Within PBEsol, Cd<sub>2</sub>CaSb<sub>2</sub> [#164] is found to have a formation enthalpy of -0.45 eV per atom.
Ru<sub>2</sub>SrBaO<sub>6</sub> [#38] (ε<sub>biax</sub> = -0.75% in the (100) plane) was studied in PBE, where its a-axis lattice constant equals 7.574 angstrom, its lattice constant b equals 3.257 angstrom, its c equals 10.42 angstrom, its density equals 6.755 g/cm^3, its mean nearest-neighbor separation equals 2.130 angstrom and its smallest first-neighbour distance of oxygen equals 1.958 angstrom.
Within LAK, TiSiN2O [Cc] (+2.4% biaxial strain in the (001) plane) is found to have a calculated lowest direct bandgap of 2.881 eV.
In experiments on Na2S (Fm-3m) at ambient pressure, the density is 1.86 g/cm³ (printed as specific gravity). Within PBE, Na2S [P63/mmc] (at 8 GPa) is found to have an a-axis lattice constant of 4.481 angstrom, a c of 5.895 angstrom, a density of 2.528 g/cm^3, a mean nearest-neighbor separation of 2.707 angstrom, a smallest first-neighbour distance of sulfur of 2.587 angstrom and a longest S–X distance (X = first-shell neighbor) of 2.587 angstrom.
Within PBEsol+U, stannite CdCu<sub>2</sub>GeSe<sub>4</sub> (ε<sub>biax</sub> = -3.6% in the (001) plane) is found to have a cell volume per atom of 22.1 Å^3/atom.
Within WC, AlFe<sub>2</sub>Mo [#225] (remark: not the ground state) is found to have a cell volume per atom of 12.2 Å^3/atom.
Within r2SCAN, ordered Nb<sub>0.5</sub>Ta<sub>0.5</sub>W [#10] (ε<sub>biax</sub> = -0.8% in the (001) plane) is found to have a cell volume per atom of 16.7 Å^3/atom.
Within PBEsol, rhombohedral perovskite NbKO<sub>3</sub> is found to have a polycrystalline shear modulus in the Voigt-Reuss-Hill approximation of 37.10 GPa, a polycrystalline Young's modulus (Hill) of 101.5 GPa, a c<sub>11</sub> of 229.2 GPa, a c<sub>12</sub> of 94.56 GPa and a c<sub>13</sub> of 68.61 GPa.
In the lab, unstrained Ta2O5 (rhombic) shows a density of 8.2 g/cm³. Ta<sub>2</sub>O<sub>5</sub> [#65] (ε_[010] = -1%, uniaxial) was studied in PBE, where its a-axis lattice constant equals 3.888 angstrom, its lattice constant b equals 13.01 angstrom, its c equals 3.886 angstrom, its density equals 7.466 g/cm^3, its mean nearest-neighbor separation equals 1.944 angstrom and its smallest first-neighbour distance of tantalum equals 1.905 angstrom.
As measured, unstrained Mo6LiSe8 (R-3) has a band gap of 0 eV (a metal, no gap). Within PBEsol, Chevrel-phase Mo<sub>6</sub>LiSe<sub>8</sub> (ε<sub>biax</sub> = -4.5% in the (0001) plane) is found to have a calculated E<sub>g</sub> of 0.00 eV.
CrFeNaF<sub>6</sub> [#1] was studied in PBE+U, where its formation enthalpy equals -2.92 eV per atom.
NiCo<sub>2</sub>RuSi<sub>8</sub> [#12] (ε<sub>biax</sub> = +2% in the (100) plane) was studied in r2SCAN, where its longest Co–X distance (X = first-shell neighbor) equals 2.368 angstrom and its ε<sub>⊥</sub> (normal to the (100) plane) equals -1.651 %.
When SrRuO3 (perovskite, Pnma) at ambient pressure is measured, the ordered moment is 1.4 μB (for Ru, neutron diffraction). SrRuO3 [I4/mcm] (at 5 GPa) was studied in r2SCAN+rVV10, where its DOS at E<sub>F</sub> equals 0.247 states/eV per atom, its spin polarization near the Fermi level equals -98.18 % and its largest single-site spin moment (m<sub>max</sub>) equals 1.427 Bohr magnetons.
L10 MnNi was studied in WC, where its total magnetic moment per atom equals 2.19 μB per atom.
tetragonal VPbO<sub>3</sub> (ε<sub>biax</sub> = +2.25% in the (001) plane) was studied in SCAN, where its largest single-site spin moment (m<sub>max</sub>) equals 0.978 Bohr magnetons.
ordered Sn<sub>0.125</sub>Si<sub>0.875</sub> [#6] was studied in r2SCAN, where its softest optical mode frequency at q = 0 (negative if unstable) equals 57.92 cm-1.
Within non-SCC DFTB (tight binding), SiO<sub>2</sub> [#180] (ε<sub>biax</sub> = -3% in the (0001) plane) is found to have a strain energy E<sub>s</sub> of 10.06 meV/atom and a mean in-plane stress (negative in compression) of -4.098 GPa.
Sc<sub>5</sub>BN<sub>6</sub> [#156] was studied in SevenNet-0 (machine-learned potential), where its cell volume per atom equals 13.4 Å^3/atom.
Within PET-OMAD-S (machine-learned potential), TaNb2P3 [P-6m2] is found to have a formation enthalpy of -1.07 eV per atom.
Sn<sub>2</sub>Cs<sub>2</sub>Br<sub>3</sub>I<sub>3</sub> [#47] (ε<sub>biax</sub> = -0.75% in the (001) plane) was studied in PBE, where its cell volume per atom equals 45.2 Å^3/atom.
tetradymite-type Sb<sub>2</sub>SeTe<sub>2</sub> [#166] (ε<sub>biax</sub> = +1.6% in the (0001) plane) was studied in PBE+D3(BJ), where its softest optical mode frequency at q = 0 (negative if unstable) equals 49.08 cm-1.
Within LDA, a two-dimensional (2D) nanosheet of SnSTe (in-plane ε<sub>xx</sub> = ε<sub>yy</sub> = -0.5%) (remark: doubtful) is found to have a density of states N(E) averaged over approximately E<sub>F</sub> ± 0.2 eV of 0.274 states/eV per atom.
PbGeSi4 [P3m1] was studied in r2SCAN, where its cell volume per atom equals 23.4 Å^3/atom.
In experiments on unstrained GaP0.4As0.6 (alloy, F-43m), the band gap is 1.91 eV (300 K). Within PBE, ordered GaP<sub>0.4</sub>As<sub>0.6</sub> [#8] (ε_[100] = +3%, uniaxial) is found to have a calculated lowest direct bandgap of 0.786 eV.
Measurements on AlN (F-43m) find a highest zone-centre phonon of 646 cm⁻¹ (film, infrared spectroscopic ellipsometry). Within PBEsol, wurtzite AlN [P63mc] (-1.5% uniaxial strain along [11-20]) (remark: without LO-TO splitting) is found to have a highest Γ-point phonon frequency of 720 cm-1.
Within PBE+rVV10L+U, cubic perovskite TiSrO<sub>3</sub> (remark: doubtful: it includes the strain energy of another functional's geometry) is found to have a total energy with respect to the P63/mmc structure of -52.64 meV/atom.
Within rVV10+U, BaSrZrPbO6 [Pmmm] (on the lattice of BaSrZrTiO6) (remark: doubtful) is found to have a directional harmonic mean hole mass ⟨1/m<sub>h</sub>*⟩⁻¹ of 0.793 m₀.
Within r2SCAN, NiMnFe<sub>2</sub> [#10] (remark: not the ground state; doubtful: it includes the strain energy of another functional's geometry) is found to have a formation enthalpy of 0.14 eV per atom.
AlV<sub>3</sub>C<sub>2</sub> [#194] was studied in BLYP (remark: doubtful: it includes the strain energy of another functional's geometry), where its formation enthalpy equals -0.57 eV per atom.
Within r2SCAN, Ru<sub>4</sub>Ag<sub>2</sub>PtNi [#123] (constrained to the NiPtAg<sub>2</sub>Cu<sub>4</sub> lattice) is found to have a density of states N(E) averaged over approximately E<sub>F</sub> ± 0.4 eV of 1.182 states/eV per atom.
As measured, unstrained CuAlCl4 (P-42c) has an optical gap of 4.3 eV (powder, diffuse reflectance edge). CuAlCl4 [P2/m] (+2.4% uniaxial strain along [100]) was studied in HSE06, where its calculated E<sub>g</sub> equals 3.57 eV.
Cu<sub>5</sub>Co [#164] was studied in EAM (force field), where its c<sub>44</sub> equals 43.51 GPa, its Poisson's ratio (Hill) equals 0.330, its polycrystalline longitudinal sound velocity equals 4.797 km s⁻¹, its aggregate shear-wave velocity V<sub>S</sub> equals 2.414 km s⁻¹ and its θ<sub>D</sub> from elastic constants equals 354.9 K.